First-principles data

crystal	symmetry	system	experimental value	functional	remark	result
MoPt₂	Immm	-	-	optB88-vdW	-	N(E) within ~0.2 eV of EF 0.597 states/eV per atom; mean Fermi velocity ⟨vF⟩ 5.501 10⁵ m/s
fluorite-type PtAl2	Fm-3m	-	-	PET-OMat-S (machine-learned potential)	without LO-TO splitting	highest phonon wavenumber at q = 0 (without LO–TO splitting) 269 cm^-1
B11 TiAg	P4/nmm	-	TiAg (P4/mmm): volume = 17.17 Å³/atom (diffraction)	DFT-PBEsol	-	average volume per atom 16.6 A^3/atom
TiSi₂C₃	P3m1	+1.5% equibiaxial strain in (0001)	-	DFT-PBEsol	-	E(ε) − E(0) 6.592 meV atom⁻¹; mean in-plane stress σ∥ (positive = tensile) 6.529 GPa
ordered Mg₀.₅Zn₀.₅Te	R3m	-	-	PET-OMAD-S (machine-learned potential)	-	compression modulus 41 GPa
TiSiC₂	R3m	-	-	DFT-PBE	-	reciprocal of the direction-averaged inverse hole effective mass 1.437 m_e
NiCuAl2	R3m	-	-	PET-OMAD-S (machine-learned potential)	-	average volume per atom 13.0 A^3/atom
2H-silicon carbide	-	-2.25% biaxial strain in (10-10), no Poisson relaxation	-	GFN1-xTB (tight binding)	-	softest optical mode frequency at q = 0 (negative if unstable) 226.4 cm^-1
aluminum arsenide (AlAs)	-	+1.5% biaxial strain in (110), no Poisson relaxation	-	DFT-PBEsol	-	nearest-neighbor distance averaged over all atoms 2.478 Å; shortest As nearest-neighbour distance 2.478 Å; longest As–neighbour distance in the first coordination sphere 2.489 Å
ε-zirconium dihydride	I4/mmm	-2.4% uniaxial deformation along [100]	-	DFT-r2SCAN	-	electrical resistivity at 300 K 19.2 μΩ cm
CoAs	P63/mmc	-	-	PET-OMAD-S (machine-learned potential)	-	softest optical mode frequency at q = 0 (negative if unstable) 154.3 cm^-1
NaNCO	R3m	-1.5% equibiaxial strain in (0001)	-	DFT-PBEsol	-	reciprocal of the direction-averaged inverse hole effective mass 2.370 m_e; E(ε) − E(0) 1.102 meV atom⁻¹; mean in-plane stress σ∥ (positive = tensile) -0.623 GPa
ordered AlAs₀.₅Sb₀.₅	P-4m2	+2% equibiaxial strain in (001)	-	rSCAN	-	E(ε) − E(0) 6.340 meV atom⁻¹; mean in-plane stress σ∥ (positive = tensile) 1.918 GPa
SrPb₃F₈	Pm-3m	-	-	HSE06@PBE	-	computed bandgap 5.96 eV
BeSTe₄	I-4	-	-	DFT-PBEsol	-	formation energy from the elements 0.10 eV per atom
ceria (CeO2)	Fm-3m	+1% biaxial strain in the (001) plane	-	DFT-r2SCAN	-	E(ε) − E(0) 2.862 meV atom⁻¹; mean in-plane stress σ∥ (positive = tensile) 3.954 GPa
CsCl-type LiAg	Pm-3m	-	-	DFT-PBEsol	-	electrical resistivity at 300 K 7.4 μΩ cm
SrGaSnH	P3m1	-	-	PET-OMAD-S (machine-learned potential)	-	G_VRH 27.49 GPa; polycrystalline Young's modulus (Hill) 67.65 GPa; elastic stiffness coefficient c11 99.38 GPa; elastic stiffness coefficient c12 29.08 GPa; elastic stiffness coefficient c13 24.84 GPa; elastic stiffness coefficient c33 46.59 GPa
In₂BP₂As	I-4m2	-	-	DFT-PBEsol	-	elastic stiffness coefficient c44 37.98 GPa; Poisson's ratio νH in the Hill approximation 0.321; Vickers hardness HV from an empirical formula 4.916 GPa; longitudinal acoustic velocity (polycrystalline average) 4.963 km/s; isotropic aggregate VS 2.547 km/s; Debye temperature ΘD from the average sound velocity 308.8 K
layered LiRhO₂	-	-0.8% uniaxial deformation along [11-20]	-	PET-OMat-S (machine-learned potential)	-	softest optical mode frequency at q = 0 (negative if unstable) 140.0 cm^-1
WHfN₂	P-6m2	-	-	DFT-PBE	-	N(E) within ~0.2 eV of EF 0.161 states/eV per atom; mean Fermi velocity ⟨vF⟩ 2.485 10⁵ m/s
KLaTe₂	R-3m	-	-	GW (G₀W₀@PBEsol)	-	computed bandgap 2.47 eV
rhombohedral germanium telluride	-	+2% biaxial strain in (0001), no Poisson relaxation	-	DFT-r2SCAN	-	nearest-neighbor distance averaged over all atoms 2.843 Å; shortest Ge nearest-neighbour distance 2.843 Å; longest Ge–neighbour distance in the first coordination sphere 3.348 Å
epsilon-titanium hydride	I4/mmm	2.5 GPa	-	DFT-PBEsol	-	change in cell volume -1.614 %